Ba2CoTaO6 (space group P4/mmm, #123) by DFT (PBE) -> density 7.452 g/cm³, mean distance to the nearest neighbour 2.151 Å, lattice constant a 4.008 Å, lattice constant c 8.470 Å, mean distance from the Co site to its 6 nearest neighbours 2.087 Å
As2O2Te (space group R3m, #160) by rev-vdW-DF2 (remark: doubtful: the gap is so narrow that the bands may be inverted) -> mean electron mass 0.24 m_e
InAlO3 (space group R3c) by r²SCAN+D4 (remark: doubtful) -> hole mass (harmonic mean over directions) 2.789 m_e
Pb2SnTiO6 (space group P4/mmm, #123), under 3 GPa by DFT (PBEsol) -> change in volume -1.626 %
CoAgZn2 (space group P4/mmm, #123), +1% biaxial strain parallel to (001) by DFT (PBE) (remark: doubtful) -> density of states within about 0.2 eV of the Fermi level 0.479 states/eV per atom
BaAl2ZrO6 (space group Imm2, #44) by DFT (PBEsol) -> volume 11 Å³/atom
cubic SrSnO3 (space group Pm-3m) by r2SCAN meta-GGA -> mean electron mass 0.23 m_e
K2CrMnF8 (space group P21/c, #14) by PBE+U -> volume 15 Å³/atom
Y4Sc3InN8 (space group P2/m, #10) by AM05 (remark: doubtful: it includes the strain energy of another functional's geometry) -> energy of formation -1.8 eV/atom
cubic ZrC, under 5 GPa by DFT (PBEsol) (remark: without LO-TO splitting) -> top optical phonon 460 cm-1; vs experimental value: ZrC (Fm-3m) at ambient pressure: zone-centre TO phonon = 13 THz (zone-centre optical mode, TO and LO not distinguished)
HfZr3Si4 (space group Pm, #6) by PET-OMat-S (machine-learned potential) -> bulk modulus 141 GPa
CaCu5 (space group P6/mmm, #191) by DFT (PBEsol) -> density of states within about 0.2 eV of the Fermi level 0.407 states/eV per atom, melting point 1266 K; vs experimental value: melting point = 1223 K